formula, symmetry, case, theory, remark, result, measured
cubic Fe2MnGa, "Fm-3m, no. 225", -, PBE0, -, spin magnetic moment μS on the iron atom 3.12 Bohr magnetons; spin magnetic moment μS on the manganese atom 4.05 Bohr magnetons, -
tetragonal Cs2PdSe8, "I41/acd, no. 142", -, HSE06+D3, -, a-axis length 14.762 Å; c lattice constant 12.599 Å, -
CrB-type ScSi, Cmcm, -, "PET-OMATPES (a learned potential that was trained on r2SCAN), at its own relaxed structure and not DFT's", -, atomic volume 18.1 Å³ per atom, -
half-Heusler ErPdSb, -, -, optB86b-vdW, -, c33 154 GPa; c44 50.7 GPa; c66 50.7 GPa, -
cubic Sr(NO3)2, "Pa-3, no. 205", -, vdW-DF-cx, -, bulk modulus B0 34 GPa, bulk modulus = 33.7 GPa (at 293 K)
CeAl2, Fd-3m, -, r2SCAN+D4, -, spin magnetic moment μS on the cerium atom 0.92 Bohr magnetons, "ordered moment = 0.89 μB (for Ce, maximum value in modulated-moment structure)"
triclinic Ag2Mo2O7, -, -, PBE+U, it relaxed far from the starting structure, a-axis length 6.083 Å; unit-cell edge length b 7.944 Å; c lattice constant 7.667 Å; lattice angle α 116.43 deg; β angle 93.43 deg; unit-cell parameter γ 100.95 deg, "a = 6.097, b = 7.507, c = 7.678 Å (295 K, powder XRD, on the paper's own axes)"
CrF3, R-3c, on the r2SCAN+U structure, RPA, from antiferromagnetic bcc Cr and F₂ molecules, E_f -2.89 eV atom⁻¹, "formation enthalpy = -1159 kJ/mol (hexagonal, 298 K)"